Computed values

* LiBaSb [P6$_3$/mmc, hexagonal], zinc replacing lithium, 1 in 8: PBEsol+D3(BJ) (remark: doubtful: it includes the strain energy of another functional's geometry) substitution energy 1.2 eV
* IrCu, (110) film, about 8 Å thick ({110} on the underlying tetragonal axes): BEEF-vdW work function 5.4 eV
* SrAg6Sn2 [P4/mmm], Pd substituting for Ag (14-fold site), 1 in 24: PET-OMAD-S (machine-learned potential) substitution energy -0.3 eV
* ordered In$_{0.25}$Al$_{0.75}$P$_{0.5}$As$_{0.5}$ [Cm, monoclinic], (010) surface, 10.0 Å film: N12-SX calculated band gap 1.6 eV
* SrNiSiN [P4/nmm, tetragonal], carbon replacing nitrogen, 1 in 8: GAM (remark: doubtful: it includes the strain energy of another functional's geometry) substitution energy 2.7 eV
* InAl$_3$BAs$_5$ [R3m, rhombohedral]: DFT-LDA (remark: doubtful: it includes the strain energy of another functional's geometry) formation energy -0.1 eV/atom
* Y$_8$CSe$_3$S$_4$ [R-3m, rhombohedral], neutral sulfur monovacancy (site 2 of 2), 32-atom cell: r²SCAN density of states within about 0.4 eV of the Fermi level 0.370 states/eV per atom
* ordered MoS$_{1.5}$Te$_{0.5}$ [Pmc2$_1$, orthorhombic], 2D slab, 3 layers: r²SCAN+rVV10 mean distance to the nearest neighbour 2.452 Å, height between the outermost atoms 16.70 Å, mean spacing of the layers 6.609 Å
* MgLa2P2, (100) film, about 12 Å thick (on the ordered crystal's own axes), with Y for the outermost La: HSE work function 2.8 eV
* CsNa$_2$H$_3$ [Immm, orthorhombic], lead replacing sodium, 1 in 18: GGA-PBEsol substitution energy 2.1 eV
* ordered Ga$_{0.25}$Al$_{0.75}$As$_{0.25}$Sb$_{0.75}$ [P3m1, trigonal], neutral antimony monovacancy (site 3 of 3), 32-atom cell, from the pure elements: r²SCAN+D3(BJ)-ATM formation energy 3.6 eV
* zinc-blende CdS [F-43m]: HSE calculated widest gap near the Fermi level 2.123 eV, calculated gap between filled and empty levels 2.123 eV; vs experimental value: band gap = 2.5 eV
* Ti$_6$CuTe$_2$, (10-10)-cut slab, about 12 Å thick (on the ordered crystal's own axes), with Hf for the outermost Ti: DFT-LDA net magnetic moment 0.0 μB/atom
* MgCu3Zn2, (10-10) film, about 11 Å thick: vdW-DF2 density of states within about 0.2 eV of the Fermi level 0.359 states/eV per atom
* Y$_2$SSe$_2$ [Immm, orthorhombic]: GGA-PBEsol (remark: without LO-TO splitting) highest zone-center phonon frequency 268 cm-1
* V2Pt [Fmmm], (001) surface, 11.7 Å film: HSE calculated band gap 0.0 eV